Calculated properties

delta-HfN (at 10 GPa) was studied in PET-OMat-S (machine-learned potential), where its volume equals 11.2 Å³/atom. When HfN (Fm-3m) at ambient pressure is measured, the volume is 11.53 Å³/atom (diffraction). Within DFT (PBEsol), SnZnO2 (I-42d) is found to have a volume of 15.2 Å³/atom. Within DFT (r2SCAN), zinc-blende ZnSe (F-43m) is found to have a volume of 22.7 Å³/atom. As measured, it has a volume of 22.76 Å³/atom (diffraction). Within WC, AlB2-type TiB$_{2}$ (-3% biaxial strain in the (0001) plane) is found to have a volume of 8.1 Å³/atom. As measured, unstrained TiB2 (P6/mmm) has a volume of 8.55 Å³/atom (diffraction). Within DFT (PBE), bcc Ba is found to have a volume of 63.1 Å³/atom. In the lab, Ba (Im-3m) shows a volume of 63.44 Å³/atom (300 K, diffraction). Within DFT (LDA), KScTe2 (R-3m) is found to have a volume of 29.8 Å³/atom. Within TPSS, TaIrRh2 (P4/mmm) is found to have a volume of 14.7 Å³/atom. Within PET-MAD-S 1.6+D3(BJ) (machine-learned potential), Nowotny–Juza LiZnAs is found to have a volume of 16.7 Å³/atom. Within DFT (PBEsol), NbMo (Cmme, No. 67) is found to have a volume of 16.3 Å³/atom. Within DFT (PBEsol), SiC (P3m1) (-2% uniaxial strain along [1-100]) is found to have a volume of 10.6 Å³/atom. Measurements on unstrained SiC (R3m) find a volume of 10.33 Å³/atom (diffraction). Within PET-OMAD-S (machine-learned potential), rock-salt NaF (Fm-3m, No. 225) is found to have a volume of 12.6 Å³/atom. Experiment gives it a volume of 12.44 Å³/atom (303 K, diffraction). Ga$_{2}$AlP$_{3}$ (I-4m2, No. 119) was studied in GFN1-xTB (tight binding), where its volume equals 22.1 Å³/atom. Within DFT (r2SCAN), Ga$_{2}$InP$_{3}$ (P3m1, No. 156) is found to have a volume of 22.2 Å³/atom. Nb$_{2}$MoB$_{6}$ (R-3m, No. 166) was studied in DFT (r2SCAN), where its volume equals 9.1 Å³/atom. Within SevenNet-l3i5 (machine-learned potential), BeSO4 (I-4) (-1% biaxial strain in the (001) plane) is found to have a volume of 12.3 Å³/atom. As measured, unstrained BeSO4 (I-4) has a volume of 11.59 Å³/atom (diffraction). ordered Mg$_{0.5}$Zn$_{0.5}$Te (R3m, No. 160) was studied in PET-OMAD-S (machine-learned potential), where its volume equals 30.6 Å³/atom. Within DFT (PBE), ordered Mg$_{0.5}$Cd$_{0.5}$Te (Cm, No. 8) is found to have a volume of 35.2 Å³/atom. Within DFT (PBEsol), YPtSb (F-43m, No. 216) (at 1 GPa) is found to have a volume of 23.0 Å³/atom. Measurements on YPtSb (F-43m) at ambient pressure find a volume of 23.05 Å³/atom (diffraction). Within r2SCAN+SOC, tetragonal LaC$_{2}$ (+2.4% biaxial strain in the (001) plane) is found to have a volume of 17.9 Å³/atom. Experimentally, unstrained LaC2 (I4/mmm) has a volume of 16.95 Å³/atom (diffraction). Ta2WCN2 (P3m1) was studied in DFT (PBE), where its volume equals 10.9 Å³/atom. Within DFT (PBEsol), face-centered cubic Li is found to have a volume of 20.0 Å³/atom. Experimentally, it has a volume of 21.35 Å³/atom (diffraction). Y$_{2}$C (R-3m, No. 166) (-1.5% uniaxial strain along [0001]) was studied in DFT (r2SCAN), where its volume equals 22.9 Å³/atom. When unstrained Y2C (R-3m) is measured, the volume is 22.71 Å³/atom (diffraction). BP (Fm-3m, No. 225) was studied in PET-OMat-S (machine-learned potential), where its volume equals 9.7 Å³/atom. Experiment gives BP (F-43m) a volume of 11.68 Å³/atom (diffraction). Within DFT (r2SCAN), GaAs (at 1.5 GPa) is found to have a volume of 22.5 Å³/atom. Experimentally, GaAs (F-43m) at ambient pressure has a volume of 22.59 Å³/atom (diffraction).